Na2BrCl (R-3m) was studied in DFT (r2SCAN), where its average volume per atom equals 24 Å³/atom.
Within DFT (r2SCAN), KInAl2Te4 (I422) is found to have an average volume per atom of 32 Å³/atom.
Within DFT (PBEsol), YMg32Rh31Si32 (Cm) is found to have an average volume per atom of 15 Å³/atom.
Within r²SCAN+U, Fe7Ga(PO4)8 (P1) is found to have an average volume per atom of 16 Å³/atom.
CsBi2CuS4 (Cmc21) was studied in r²SCAN+rVV10, where its average volume per atom equals 26 Å³/atom. Experimentally, CsBi2CuS4 (Cmc21) has a volume of 26.35 Å³/atom (diffraction).
Ti8In4CN3 (P-3m1) was studied in DFT (r2SCAN), where its average volume per atom equals 15 Å³/atom.
Within DFT (r2SCAN), Al8SbAs7 (F-43m) is found to have an average volume per atom of 24 Å³/atom.
Within r²SCAN+rVV10, Cd2Pb2Sb3 (C2/m) is found to have an average volume per atom of 30 Å³/atom.
Within DFT (r2SCAN), Bi7Ru16AsO48 (Cm) is found to have an average volume per atom of 13 Å³/atom.
Within DFT (r2SCAN), MnCo2Al4 (R-3m) is found to have an average volume per atom of 13 Å³/atom.
MgNi2Sn2 (Cmcm) was studied in DFT (r2SCAN), where its average volume per atom equals 19 Å³/atom.
SnV2O6 (P42/mnm) was studied in r²SCAN+rVV10, where its average volume per atom equals 10 Å³/atom.